Ga$_5$AlN$_6$ (Cm, #8), neutral vacancy on the Ga sublattice (VGa) (site 1 of 5), simulation box of 24 atoms
functional: DFT (LDA)
remark: doubtful: the moment doesn't fit the electron count, so bands are partly filled on this k-mesh
calculated largest energy gap near the Fermi level: 1.369 eV
calculated energy gap between occupied and unoccupied states: 0.000 eV

Bi$_2$Sb$_2$STe$_5$ (P$\bar{1}$, #2)
functional: r2SCANh
calculated largest energy gap near the Fermi level: 0.489 eV
calculated energy gap between occupied and unoccupied states: 0.489 eV

Mg$_2$CdZn$_3$O$_6$ (Cm, #8)
functional: HSE06@PBE
calculated largest energy gap near the Fermi level: 2.413 eV
calculated energy gap between occupied and unoccupied states: 2.413 eV

GeSi$_2$ (P1, #1)
functional: HSE06@PBE
calculated largest energy gap near the Fermi level: 0.983 eV
calculated energy gap between occupied and unoccupied states: 0.983 eV

In$_2$PAs (C222, #21), (110) biaxial strain ε = +1% (a {100} plane of the underlying cubic structure)
functional: DFT-r2SCAN
calculated largest energy gap near the Fermi level: 0.216 eV
calculated energy gap between occupied and unoccupied states: 0.216 eV

CuAu-ordered Ga$_2$AsSb (P$\bar{4}$m2, #115), neutral Ga interstitial (Ga$_\text{i}$), simulation box of 32 atoms
functional: DFT-r2SCAN
calculated largest energy gap near the Fermi level: 0.324 eV
calculated energy gap between occupied and unoccupied states: 0.000 eV
experiment: undoped GaAs0.5Sb0.5 (alloy, F-43m): band gap = 0.81 eV

Al$_4$Sb$_3$P (P$\bar{4}$3m, #215), Te on the Sb site (TeSb), 1-in-12 replacement
functional: DFT-PBE
calculated largest energy gap near the Fermi level: 0.807 eV
calculated energy gap between occupied and unoccupied states: 0.000 eV

KNiPS4 (P42/mnm)
functional: HSEsol
calculated largest energy gap near the Fermi level: 2.907 eV
calculated energy gap between occupied and unoccupied states: 2.907 eV

HfTi$_3$O$_8$ (P$\bar{4}$m2, #115), Nb on the Ti site (NbTi) (site 2 of 2), with 8.33% niobium
functional: vdW-DF-C09
calculated largest energy gap near the Fermi level: 2.113 eV
calculated energy gap between occupied and unoccupied states: 0.000 eV

MgZnO2 (R-3m), under +2.4% of biaxial strain in the (0001) plane ({111} on the underlying cubic axes)
functional: PBE+D3(BJ)
calculated largest energy gap near the Fermi level: 2.437 eV
calculated energy gap between occupied and unoccupied states: 2.437 eV
experiment: Mg0.5Zn0.5O (alloy): band gap = 4.5 eV (film, metastable solid solution)

AgCrS$_2$ (R3m, #160), neutral vacancy on the Ag sublattice (VAg), 28-atom supercell at -2% (0001) epitaxial strain
functional: LAK
calculated largest energy gap near the Fermi level: 1.358 eV
calculated energy gap between occupied and unoccupied states: 0.000 eV

Si (I4$_1$/amd, #141), neutral O interstitial defect (O$_\text{i}$), 32-atom supercell at +1% (001) epitaxial strain
functional: HSE06@PBE
calculated largest energy gap near the Fermi level: 1.095 eV
calculated energy gap between occupied and unoccupied states: 1.095 eV
experiment: undoped Si (phase not stated): band gap = 1.12 eV (near room temperature)

Ga$_4$Al$_4$P$_3$As$_5$ (Pm, #6)
functional: DFT-PBE
calculated largest energy gap near the Fermi level: 1.090 eV
calculated energy gap between occupied and unoccupied states: 1.090 eV

W$_2$SSe$_3$ (P3m1, #156), neutral vacancy on the S sublattice (VS), simulation box of 24 atoms
functional: DFT (LDA)
calculated largest energy gap near the Fermi level: 0.402 eV
calculated energy gap between occupied and unoccupied states: 0.402 eV

CdZnSSe (P3m1, #156)
functional: HSE06@PBE
calculated largest energy gap near the Fermi level: 1.500 eV
calculated energy gap between occupied and unoccupied states: 1.500 eV
experiment: Cd0.5Zn0.5S0.5Se0.5 (wurtzite, P63mc): band gap = 2.45 eV (film, 300 K, optical transmission)

Ag$_2$BiO$_3$ (Pc, #7), neutral O interstitial (O$_\text{i}$), simulation box of 24 atoms
functional: revTPSS
calculated largest energy gap near the Fermi level: 0.947 eV
calculated energy gap between occupied and unoccupied states: 0.000 eV
experiment: Ag2BiO3 (Pnn2): optical gap = 1.25 eV (roughly, at an unstated temperature, by spectroscopic ellipsometry, on a polycrystal)

Ge$_2$SeTe (Cm, #8), Sb on the Te site (SbTe), with 11.1% antimony
functional: vdW-DF-cx
calculated largest energy gap near the Fermi level: 0.413 eV
calculated energy gap between occupied and unoccupied states: 0.000 eV

MgCdZn$_2$O$_4$ (P3m1, #156)
functional: DFT-PBEsol
calculated largest energy gap near the Fermi level: 0.386 eV
calculated energy gap between occupied and unoccupied states: 0.386 eV

sphalerite-type CdTe, neutral Cd interstitial (Cd$_\text{i}$), simulation box of 32 atoms
functional: PBE0@PBE
remark: doubtful
calculated largest energy gap near the Fermi level: 0.943 eV
experiment: undoped CdTe (sphalerite, F-43m): band gap = 1.5 eV (at Γ)

Mo$_2$S$_3$Se (P3m1, #156)
functional: HSEsol
calculated largest energy gap near the Fermi level: 1.200 eV
calculated energy gap between occupied and unoccupied states: 1.200 eV
experiment: Mo2S3Se (alloy, P63/mmc): optical gap = 1.79 eV (1 layer, photoluminescence)

HfZrSi$_2$O$_8$ (I$\bar{4}$m2, #119)
functional: DFT-PBE
calculated largest energy gap near the Fermi level: 4.687 eV
calculated energy gap between occupied and unoccupied states: 4.687 eV

Al3PAs2 (Imm2)
functional: PBE+D3(BJ)
calculated largest energy gap near the Fermi level: 1.459 eV
calculated energy gap between occupied and unoccupied states: 1.459 eV

theta-Al$_2$O$_3$, Ge on the Al site (GeAl) (4-fold site), with 12.5% germanium
functional: DFT-r2SCAN
calculated largest energy gap near the Fermi level: 2.398 eV
calculated energy gap between occupied and unoccupied states: 0.399 eV
experiment: undoped Al2O3 (θ, C2/m): band gap = 7.4 eV

Si$_5$Ge$_3$ (P$\bar{4}$3m, #215)
functional: PW91
calculated largest energy gap near the Fermi level: 0.508 eV
calculated energy gap between occupied and unoccupied states: 0.508 eV

MgHgZn$_3$S$_5$ (Cm, #8), neutral Mg on the Zn site (MgZn) (site 2 of 3), simulation box of 30 atoms
functional: DFT (LDA)
calculated largest energy gap near the Fermi level: 0.953 eV
calculated energy gap between occupied and unoccupied states: 0.953 eV

InAlP2 (R3m), neutral Al vacancy (site 3 of 4), 48-atom cell
functional: DFT-PBE
remark: doubtful: the moment doesn't fit the electron count, so bands are partly filled on this k-mesh
calculated largest energy gap near the Fermi level: 0.748 eV
calculated energy gap between occupied and unoccupied states: 0.000 eV
experiment: In0.5Al0.5P (zincblende random alloy, F-43m): smallest direct gap = 2.6 eV (film, low-temperature optical absorption)

InGaAl2O6 (Cm), neutral O vacancy (next to 3 Al), 30-atom cell
functional: HSE06@PBE
calculated largest energy gap near the Fermi level: 2.544 eV
calculated energy gap between occupied and unoccupied states: 2.083 eV

GaS, two-dimensional structure
functional: PBE0@PBE
calculated largest energy gap near the Fermi level: 3.992 eV
calculated energy gap between occupied and unoccupied states: 3.992 eV

In3GaSe4 (P3m1)
functional: HSE06@PBE
calculated largest energy gap near the Fermi level: 0.868 eV
calculated energy gap between occupied and unoccupied states: 0.868 eV

MgSnO$_2$ (Pm, #6), In on the Sn site (InSn) (site 2 of 3), 1-in-6 replacement
functional: DFT-HSE06
remark: doubtful: the run may have ended in a false, metastable or unconverged electronic or spin state
calculated largest energy gap near the Fermi level: 1.518 eV
calculated energy gap between occupied and unoccupied states: 0.000 eV
net μ$_{spin}$ per cell: 0.000 μB
largest atomic spin magnetic moment: 0.000 μB

HfTiO4 (P21212), V substituting for Ti, 1 in 4
functional: DFT-PBE
calculated largest energy gap near the Fermi level: 1.582 eV
calculated energy gap between occupied and unoccupied states: 0.506 eV
experiment: HfTiO4 (orthorhombic, Pbcn): optical gap = 3.42 eV (film, annealed, indirect allowed transition, XPS Hf:Ti 0.38:0.62, optical absorption)

PdF$_4$ (I4$_1$md, #109), Pt on the Pd site (PtPd), 1-in-6 replacement
functional: HSE06@PBE
calculated largest energy gap near the Fermi level: 2.378 eV
calculated energy gap between occupied and unoccupied states: 2.378 eV